First-principles data

Within r2SCAN+rVV10, C4H10BrNO [P21/c] is found to have a theoretical minimum vertical gap between the valence and conduction bands of 5.38 eV.
AgSbS₂ [P2₁/m] was studied in r2SCAN+rVV10, where its volume per atom equals 23 Å³/atom. In experiments on AgSbS2 (C2/c), the volume is 23.17 Å³/atom (diffraction).